tetragonal scheelite BiVO4 was studied in DFT (PBE), where its me* equals 1.13 mₑ.
Within DFT (PBE), Cs2HfF6 (Fm-3m) (at 5 GPa) is found to have a cell volume per atom of 18.7 Å^3/atom. As measured, Cs2HfF6 (P-3m1) at ambient pressure has a volume of 19.65 Å³/atom (diffraction).
yellow InI3 (under biaxial strain of -1.5% in the (001) plane) was studied in HSE06@PBE, where its calculated band gap Eg equals 3.01 eV. Measurements on unstrained InI3 (P21/c) find a band gap of 2.71 eV (powder, diffuse reflectance).
Within DFT (PBEsol), MoReS2Te2 (Imm2) (under biaxial strain of +2% in the (001) plane) is found to have a unit-cell parameter a of 7.090 Å, a unit-cell parameter b of 7.376 Å, a lattice constant c of 9.895 Å, a volumetric mass density of 7.720 g/cm³, a mean nearest-neighbour (NN) spacing of 2.487 Å and a shortest Mo–X distance (X in the first shell) of 2.342 Å.
La3ScBr3 (Pm-3m) was studied in DFT (PBE), where its calculated band gap Eg equals 0.00 eV.
In4Ga4SSe7 (Pm) (+2.4% uniaxial strain along [010]) was studied in r²SCAN+D3(BJ), where its mh* (harmonic average over directions) equals 0.250 mₑ, its strain-induced change in total energy equals 3.305 meV per atom and its uniaxial tensile stress (negative in compression) equals 1.684 GPa.
W3MoS2Se6 (Pm) (uniaxially strained by +4.5% along [010]) was studied in optB88-vdW, where its cell volume per atom equals 21.2 Å^3/atom.
Within DFT-LDA, TaWMo2Se8 (P-6m2) (remark: doubtful: it includes the strain energy of another functional's geometry) is found to have a formation energy per atom of -0.67 eV/atom.